First-principles data

r2SCAN predicts that LuMgTl (F-43m) has a heat of formation of -0.21 eV per atom. r²SCAN+rVV10 gives BiAlO3 (Cm) a heat of formation of -2.34 eV per atom. PBE gives HoPtSn (P-62m) a heat of formation of -1.08 eV per atom. r2SCAN predicts that Y2BiAs (I41/amd) has a heat of formation of -1.41 eV per atom. r2SCAN predicts that KBe4As3 (R-3m) (spin polarization neglected) has a heat of formation of -0.31 eV per atom. Experimentally, Li2MoO4 (R-3) has a formation enthalpy of -363.36 kcal/mol (298 K). r2SCAN gives Li2MoO4 (P-1) a heat of formation of -2.30 eV per atom. r²SCAN+rVV10 predicts that ordered Sr0.5Ca0.5S (P6_3mc) has a heat of formation of -2.45 eV per atom. r2SCAN predicts that Li7SbO6 (R3) has a heat of formation of -2.00 eV per atom. HSE06 gives Pb(BF4)2 (C2/m) a heat of formation of -2.90 eV per atom. r2SCAN predicts that NdOs2P2 (I4/mmm) has a heat of formation of -0.83 eV per atom. r2SCAN gives Sr2BN2(N3) (P4/mmm) a heat of formation of -0.74 eV per atom. Measurements on CaAl2 (Fd-3m) find a formation enthalpy of -100 kJ/mol. PBE gives MgCu2-type CaAl2 a heat of formation of -0.33 eV per atom. r2SCAN predicts that RbAu3Sn2 (P-1) has a heat of formation of -0.23 eV per atom. r2SCAN predicts that CsAu2As (Imma) has a heat of formation of -0.42 eV per atom. r²SCAN+rVV10 predicts that PbAuI3 (R-3) has a heat of formation of -0.39 eV per atom. In experiments on Li2C2O4 (P21/c), the formation enthalpy is -1375 kJ/mol (powder, 298.15 K, solution calorimetry). r²SCAN+rVV10 predicts that Li2C2O4 (P21/c) has a heat of formation of -1.74 eV per atom.